Calculated properties

| Compound | Symmetry | System | Theory | Remark | Result | experiment |
|---|---|---|---|---|---|---|
| orthorhombic titanium zinc cobalt nitride Ti$_4$ZnCoN$_2$ | Amm2 | - | BEEF-vdW | - | density of states within about 0.2 eV of the Fermi level 0.609 states/eV per atom | - |
| monoclinic osmium ruthenium iron phosphide OsRuFe$_2$P$_8$ | C2/m | - | r2SCAN | - | calculated band gap 0.6 eV | - |
| Hg3Zn3Se4Te2 | Cm | at 0.5 GPa | r2SCAN+D3(BJ) | - | volume 27 Å³ per atom | - |
| orthorhombic intermetallic MgHfZnGa | Pmmm | - | AM05 | - | volume 17 Å³ per atom | - |
| rhombohedral ordered In$_{0.8}$Ga$_{0.2}$P$_{0.2}$Sb$_{0.8}$ | R3m | - | PET-MAD-S 1.6 (machine-learned potential) | - | volume 32 Å³ per atom | - |
| Ca3LaFe4C4 | I4mm | - | PBEsol | without LO-TO splitting | highest zone-center phonon 628 cm⁻¹ | - |
| rhombohedral intermetallic LaNiCuGa | R3m | +3% [1$\bar{1}$00] uniaxial strain | MACE-MPA-0 (machine-learned potential) | without LO-TO splitting | highest zone-center phonon 199 cm⁻¹ | - |
| wurtzite GaP | P63mc | -0.8% uniaxial strain along [11-20] | PET-MAD-S 1.6 (machine-learned potential) | - | energy relative to the unstrained cell 0.513 meV/atom; uniaxial stress, positive in tension -1.051 GPa | - |
| orthorhombic copper manganese zirconium selenide Cu$_2$MnZrSe$_4$ | Fmm2 | - | PBEsol+DMFT | - | largest lasting moment of a d shell in the paramagnet 4.749 μB; largest instantaneous moment of a d shell 4.777 μB | - |
| cubic intermetallic NiAg$_3$ | Pm$\bar{3}$m | - | MACE-MPA-0 (machine-learned potential) | without LO-TO splitting | highest zone-center phonon 171 cm⁻¹ | - |
| orthorhombic NbCr$_2$C$_2$N | Amm2 | - | HSE06 | - | calculated band gap 0.0 eV | - |
| tetragonal GaAl$_4$N$_2$P$_3$ | I$\bar{4}$m2 | - | TM | - | volume 16 Å³ per atom | - |
| TiSnTe | P4/nmm | - | AM05 | - | volume 22 Å³ per atom | - |
| hexagonal lanthanum palladium phosphide LaPdP | P6$_3$/mmc | - | PET-OMat-S (machine-learned potential) | - | formation energy -1.3 eV per atom | - |
| Sc2AsSe | P63/mmc | on the lattice of Sc2AsTe | LDA | - | density of states within about 0.2 eV of the Fermi level 0.580 states/eV per atom | - |
| beta-Ga2O3 | C2/m | +3% biaxial strain in the (010) plane | GFN1-xTB (tight binding) | - | volume 12 Å³ per atom | unstrained Ga2O3 (C2/m): volume 10.44 Å³/atom (273 K, diffraction) |
| tetragonal copper gallium oxide CuGaO$_2$ | I$\bar{4}$2d | - | r2SCAN | - | formation energy -1.3 eV per atom | - |
| rhombohedral lutetium gallium aluminum oxide LuGaAl$_2$O$_6$ | R3m | - | PBEsol | - | bulk modulus 199 GPa | - |
| trigonal barium vanadium bismuth oxide BaVBiO$_6$ | P312 | - | PBEsol | - | volume 15 Å³ per atom | - |
| Cu2CdSnSSe3 | Cm | +3% uniaxial strain along [010] | r2SCAN | - | energy relative to the unstrained cell 4.468 meV/atom; uniaxial stress, positive in tension 2.004 GPa | - |
| rhombohedral GaAl$_2$B$_2$P$_5$ | R3m | - | mTASK | - | calculated smallest direct gap 1.648 eV | - |
| monoclinic molybdenum phosphide MoP$_2$ | C2/m | +1.5% isotropic strain within the (001) plane | HISS | - | calculated band gap 0.0 eV | unstrained MoP2 (orthorhombic Cmc21): band gap 0 eV (metallic, no gap) |
| Ti4TaMo3Al2 | P4mm | - | HSE06 | - | calculated band gap 0.0 eV | - |
| cubic intermetallic MnRh$_2$Ga | Fm$\bar{3}$m | +1.5% [001] uniaxial strain | r2SCAN | - | magnetic moment 1.1 μB per atom | - |